* In₆WO₁₂ (R3̄), ε_[0001] = +3.6%, uniaxial: r2SCAN unit-cell parameter a 9.430 Å, lattice constant c 9.296 Å, crystal density 7.410 g/cc, average nearest-neighbor distance 2.019 Å, smallest first-neighbour distance of indium 2.066 Å, distance from In to its farthest first-shell neighbor 2.336 Å; vs experimental value: unstrained In6WO12 (rhombohedral, R-3): a = 9.48, c = 8.941 Å (powder, X-ray diffraction)
* Pd₃Au₂Sn₃ (R3̄m): PET-OMAD-S (machine-learned potential) lowest zone-centre optic mode frequency (negative when imaginary) -38.46 1/cm
* LiIrPb₂O₆ (R3): HSE06 V/N 12.4 Å³/atom
* Ir₇Ni (Fm3̄m): r2SCAN density of electronic states g(E) within roughly 0.2 eV on either side of the Fermi level 0.820 states/eV per atom, spin polarisation near the Fermi level -9.95 %, modulus of rigidity (Hill average) 213.9 GPa, Young's modulus E in the Hill approximation 534.0 GPa, elastic stiffness c11 572.8 GPa, elastic stiffness c12 243.6 GPa
* CuAlOSe (P4/nmm): RPA@r2SCAN formation energy -1.31 eV/atom
* BaSrPb (P4/nmm), in the BaCaPb lattice: HSE06 incompressibility 31 GPa
* HgCoS₂ (R3̄m): MACE-MPA-0 (machine-learned potential) (remark: doubtful: it relaxed to a cell whose proportions differ from the given one's by over 8%; without LO-TO splitting) highest Γ-point phonon frequency 299 1/cm
* MgCoIrSn (F4̄3m), (110)-plane biaxial strain: +1.5%: PBEsol+SOC density of electronic states g(E) within roughly 0.2 eV on either side of the Fermi level 0.474 states/eV per atom, largest atomic spin magnetic moment 0.392 Bohr magnetons, maximum absolute site-resolved orbital moment m_orb 0.006 Bohr magnetons
* TiRu5Al4 (P4/mmm): AM05 density of electronic states g(E) within roughly 0.2 eV on either side of the Fermi level 0.764 states/eV per atom
* C₆H₆BIO₂ (P1̄), at 1.5 gigapascals: HSE06+D3 V/N 10.8 Å³/atom; vs experimental value: C6H6BIO2 (P-1) at ambient pressure: volume 12.37 Å³/atom (193 K, diffraction)
* Bi2S3 (Pccn): PBEsol electron band mass 0.63 m₀; vs experimental value: Bi2S3 (Pnma): electron mass 0.76 m_e (polycrystal, 3.4e+19 carriers per cm³, 295 K)
* C10H10O4Te2 (P-1): r2SCAN+D3(BJ) hole effective mass mh* harmonically averaged over directions 1.190 m₀
* C16H4Cl4Bi4 (P-1): rVV10 V/N 16.9 Å³/atom
* Ag2PuCl6 (C2/m): v2-sregTM hole effective mass mh* harmonically averaged over directions 2.082 m₀, largest atomic spin magnetic moment 4.139 Bohr magnetons
* WMo₂S₄Se₂ (P3m1): rev-vdW-DF2 calculated direct band gap 0.707 eV
* HfPtSe₄ (P1), Cm atomic arrangement with 33% mixed pairs: r2SCAN+D3(BJ) ΔE relative to the C2/m configuration 0.001 meV atom⁻¹